Calculated properties

monoclinic zirconium titanate (Pc, No. 7), (010) facet, 9.9 Å slab
functional: LDA
theoretical minimum direct energy gap: 3.572 eV
measured: bulk ZrTiO4 (alloy, Pbcn): band gap = 3.65 eV (diffuse reflectance at room temperature)

zinc-blende indium phosphide (F$\bar{4}$3m, No. 216)
functional: HSEsol
theoretical minimum direct energy gap: 1.151 eV
measured: band gap = 1.34 eV (298 K)